GW (G₀W₀@r2SCAN) run on Ge3Si3N8 in R3, +1.5% uniaxial strain along [0001] finished: computed band-gap energy = 4.98 eV
HSE run on ordered Cs0.5Rb0.5HCl2 in No. 97, at 1 GPa finished: computed smallest direct gap = 6.817 eV
r²SCAN run on MnPt3Si4Y2 in No. 115 finished: bulk modulus B = 167 GPa
GGA-PBEsol run on Hf6VSb2 in P-62m, at 1.5 GPa finished: near-Fermi-level density of states (DOS, window half-width ≈ 0.2 eV) = 0.752 states/eV per atom
HSE run on Ba3Cu6SiGe2 in C2/c (remark: doubtful: it includes the strain energy of another functional's geometry) finished: formation energy from the elements = -0.29 eV/atom
v2-sregTM run on SrCrO2 in P4/mmm, on the lattice of SrCuO2 finished: computed band-gap energy = 0.00 eV
GGA-PBEsol run on FePd6Sb in P4/mmm, -1.5% biaxial strain in the (001) plane finished: near-Fermi-level density of states (DOS, window half-width ≈ 0.2 eV) = 0.659 states/eV per atom, spin polarization P close to the Fermi level = -43.58 %, maximum local spin moment = 3.431 μ_B, energy difference ΔE with respect to the unstrained lattice = 4.844 meV/atom, average in-plane stress (σ_xx + σ_yy)/2 (tensile > 0) = -3.371 GPa
GGA-PBEsol run on Sr2CuCrO3S in Pmmn, spins up-up-down-down finished: net magnetization = 0.00 μB per atom
HSE run on BaFeSeO6 in P312, on the lattice of BaFeTeO6 finished: computed band-gap energy = 2.53 eV
PET-MAD-S 1.6 (machine-learned potential) run on TaNbWS6 in Cm (remark: doubtful: it includes the strain energy of another functional's geometry) finished: formation energy from the elements = -1.06 eV/atom
PET-OMAD-S (machine-learned potential) run on CsCl-type cesium bromide in No. 221, -0.8% biaxial strain in the (110) plane finished: V/N = 37.7 A^3/atom
GLLB-SC run on Cl4H2Sn2 in No. 14, at 0.5 GPa finished: average electron effective mass = 1.66 m0
r²SCAN run on Cd5S2Se3SnTe in No. 8, +4.5% shear strain between [010] and [100] finished: computed band-gap energy = 0.00 eV
r²SCAN run on AsIrLa in No. 109, -3% uniaxial strain along [100] finished: lattice constant c = 15.11 Å, density = 10.23 g/cm³, mean distance to the closest neighbouring atom = 2.703 Å, shortest center-to-vertex distance in the La coordination polyhedron = 3.192 Å, distance from La to its farthest first-shell neighbor = 3.353 Å, mean transverse normal strain = 1.068 %
HSE06@PBE run on strontium carbide in No. 2, on the lattice of CaC2 finished: computed band-gap energy = 2.19 eV
HSE06+D3(BJ) run on ZrTe5 in Cmcm, -3% biaxial strain in the (001) plane, other dimensions held finished: computed band-gap energy = 0.00 eV; vs observed: unstrained ZrTe5 (orthorhombic Cmcm): band gap = 0.01 eV (single crystal, 2 K, magneto-optical transmission)
r²SCAN run on BN4ScY2 in No. 47 finished: density = 4.879 g/cm³, mean distance to the closest neighbouring atom = 2.261 Å, lattice constant a = 3.278 Å, b = 4.639 Å, lattice constant c = 6.483 Å, mean B-site bond distance (CN = 6) = 2.256 Å
MACE-MPA-0 (machine-learned potential) run on Au3In2Pd2 in No. 12 finished: formation energy from the elements = -0.30 eV/atom
PET-OMat-S (machine-learned potential) run on Zr4RhCo in I422 finished: formation energy from the elements = -0.41 eV/atom
LDA run on TaVO5 in Pmc21 (remark: doubtful) finished: reciprocal of the direction-averaged inverse hole effective mass = 6.517 m0
HSE06+D3(BJ) run on C5H5BO4 in P21/c finished: V/N = 9.9 A^3/atom; vs observed: volume = 9.85 Å³/atom (100 K, diffraction)
TASK run on ordered Si0.5Ge0.5 in No. 187, -1.5% biaxial strain in the (10-10) plane finished: reciprocal of the direction-averaged inverse hole effective mass = 0.203 m0
GGA-PBEsol run on IrCo2 in P-3m1, +2.4% biaxial strain in the (0001) plane, other dimensions held finished: near-Fermi-level density of states (DOS, window half-width ≈ 0.4 eV) = 1.301 states/eV per atom, maximum local spin moment = 1.695 μ_B, energy difference ΔE with respect to the unstrained lattice = 27.59 meV/atom, average in-plane stress (σ_xx + σ_yy)/2 (tensile > 0) = 14.81 GPa
r²SCAN run on Al4GaN2P4Sb in No. 8 finished: formation energy from the elements = -0.55 eV/atom